Simulation summary

- Mn3CoB4 [Pm]: DFT (r2SCAN) ΔHf -0.4 eV atom⁻¹
- Ca4GaSi3 [Pmm2]: DFT (r2SCAN) K0 53 GPa
- Gd3AlO6 [#36]: HSE06, on the structure from r²SCAN, of the electrons alone, at long wavelengths refractive index anisotropy (Δn) 0.018, refractive index 1.918
- Sr2Ti3O8 [#65]: hybrid DFT (HSE06) magnetic moment per atom 0.0 Bohr magnetons per atom
- thallium bismuth selenide [#166]: Boltzmann equation in r²SCAN+rVV10 relative coherence contribution to the lattice thermal conductivity at room temperature (BTE, r2SCAN) 13.37 %, max/min LTC anisotropy at room temperature (DFT-r2SCAN + BTE) 1.27, lattice contribution to the thermal conductivity along the least conducting axis at room temperature, calculated by solving the BTE with the r²SCAN functional 0.93 W m⁻¹ K⁻¹, r2SCAN BTE mode-averaged phonon linewidth normalized by frequency at room temperature 6.42 %, lattice thermal conductivity (κxx + κyy + κzz)/3 at room temperature (r2SCAN, BTE) 1.09 W m⁻¹ K⁻¹ [experiment: thermal conductivity 1.1 W/(m K) (300 K, less the electrons' part)]
- yttrium oxide [#167]: DFT (r2SCAN) K0 148 GPa [experiment: Y2O3 (Ia-3): bulk modulus 145 GPa]
- full-Heusler Ni2HfSn [Fm-3m]: DFT (r2SCAN) volume per atom 15 Å^3/atom [experiment: volume 15.19 Å³/atom (diffraction)]
- KSc(CO3)2 [#148]: Boltzmann equation in r²SCAN relative coherence contribution to the lattice thermal conductivity at room temperature (BTE, r2SCAN) 20.44 %, max/min LTC anisotropy at room temperature (DFT-r2SCAN + BTE) 3.15, lattice contribution to the thermal conductivity along the least conducting axis at room temperature, calculated by solving the BTE with the r²SCAN functional 0.79 W m⁻¹ K⁻¹, r2SCAN BTE mode-averaged phonon linewidth normalized by frequency at room temperature 5.75 %, mean phonon thermal conductivity at room temperature calculated with the r2SCAN functional 1.92 W m⁻¹ K⁻¹
- ScGaO3 [#185]: HISS calculated HISS band gap 5.91 eV, calculated difference between the lowest direct and fundamental band gaps (E_dir − Eg) in HISS 0.18 eV
- Zn3BeTe4 [#121], temperature: 300: hybrid DFT (HSE06) lattice contribution to the thermal conductivity at room temperature, maximum over all directions (Boltzmann transport, HSE06) 14.54 W m⁻¹ K⁻¹, HSE06-BTE average κ_lat at room temperature with no isotope scattering 14.74 W m⁻¹ K⁻¹, relative weight of the four-phonon channel in the scattering of phonons that carry heat, from HSE06-based Boltzmann transport at room temperature 12.6 %, phonon mean free path at which the normalized cumulative κL reaches 0.5 (BTE with HSE06, T = 300 K) 292.7 nm, BTE-calculated a-axis lattice thermal conductivity κL at room temperature at the HSE06 level 14.54 W m⁻¹ K⁻¹, lattice thermal conductivity along the b axis at room temperature from the Boltzmann transport equation with HSE06 14.54 W m⁻¹ K⁻¹
- PdZrF6 [#148]: hybrid DFT (HSE06) calculated band gap Eg 4.4 eV
- CuInSnS4 [#74]: r²SCAN's bands fitted to HSE06's (with spin-orbit coupling) band gap used in the calculation (HSE06 with spin-orbit coupling) 1.32 eV
- Al2Sn2O7 [#15]: hybrid DFT (HSE06) calculated band gap Eg 4.0 eV
- Tl2CdSiTe4 [#121]: r²SCAN+rVV10 calculated band gap Eg 0.9 eV
- Ba2NiTeO6 [#225]: r²SCAN+U magnetic moment per atom 0.0 Bohr magnetons per atom
- Zn3BeS4 [#121]: B3LYP calculated band gap Eg 4.0 eV